Simulation summary

AgLiCl2 (P4/mmm, no. 123)
functional: DFT (PBEsol)
remark: without LO-TO splitting
top zone-centre optical mode: 208 cm⁻¹

ordered AlSe0.5S0.5 (P-6m2, no. 187)
functional: PET-OMat-S+D3(BJ) (machine-learned potential)
remark: without LO-TO splitting
top zone-centre optical mode: 476 cm⁻¹

YAlN2 (P-6m2)
functional: DFT (PBE)
remark: without LO-TO splitting
top zone-centre optical mode: 633 cm⁻¹

tetragonal ZrO2
functional: CHGNet 0.3.0 (machine-learned potential)
remark: without LO-TO splitting
top zone-centre optical mode: 576 cm⁻¹
experiment: highest zone-centre phonon 648 cm⁻¹ (tetragonal, powder, Raman spectroscopy)

Al4NiPt (I422, no. 97)
functional: RPBE
remark: without LO-TO splitting
top zone-centre optical mode: 349 cm⁻¹

ZrS2, atomically thin sheet, ε = +1.5% along the shortest lattice translation, zero transverse strain
functional: WC
remark: without LO-TO splitting
top zone-centre optical mode: 336 cm⁻¹

BSb, atomically thin sheet, biaxially strained in plane by +1%
functional: DFT (LDA)
remark: without LO-TO splitting
top zone-centre optical mode: 704 cm⁻¹

Cu2HfSc (P4/mmm, no. 123), +0.5% uniaxial strain parallel to [100]
functional: MACE-MPA-0 (machine-learned potential)
remark: without LO-TO splitting
top zone-centre optical mode: 162 cm⁻¹

WS2, atomically thin sheet, uniaxial strain of +0.5% parallel to the shortest primitive vector
functional: DFT (PBE)
remark: without LO-TO splitting
top zone-centre optical mode: 421 cm⁻¹

hexagonal-diamond Ge, at 3 GPa
functional: DFT (r2SCAN)
remark: without LO-TO splitting
top zone-centre optical mode: 311 cm⁻¹
experiment: Ge (4-layer polytype, P63/mmc) at ambient pressure: highest zone-centre phonon 299 cm⁻¹ (powder, Raman)

Cs2PtCl6 (Fm-3m), +1.5% uniaxial strain along [001], other dimensions held
functional: DFT (PBE)
remark: without LO-TO splitting
top zone-centre optical mode: 316 cm⁻¹
experiment: unstrained Cs2PtCl6 (Fm-3m): highest zone-centre phonon 338.9 cm⁻¹ (low-temperature Raman)

AuCa2N (Fm-3m, no. 225)
functional: DFT (PBE)
remark: without LO-TO splitting
top zone-centre optical mode: 214 cm⁻¹

HfTi3AlN3 (P-6m2)
functional: PET-OMat-S (machine-learned potential)
remark: without LO-TO splitting
top zone-centre optical mode: 578 cm⁻¹

ordered Mg0.5Zn0.5Se (P3m1, no. 156)
functional: PBEsol+D3(BJ)
remark: without LO-TO splitting
top zone-centre optical mode: 313 cm⁻¹

La2O3 (P-3m1, no. 164), (10-10) plane strained biaxially by +2.4%, remaining dimensions unchanged
functional: r²SCAN+D4
remark: without LO-TO splitting
top zone-centre optical mode: 427 cm⁻¹
experiment: unstrained La2O3 (P-3m1): highest zone-centre phonon 408 cm⁻¹ (single crystal, Raman spectroscopy)

LiBr (F-43m, no. 216)
functional: DFT (PBEsol)
remark: without LO-TO splitting
top zone-centre optical mode: 295 cm⁻¹
experiment: LiBr (Fm-3m): highest zone-centre phonon 171 cm⁻¹ (film, 295 K, far-infrared transmission minimum)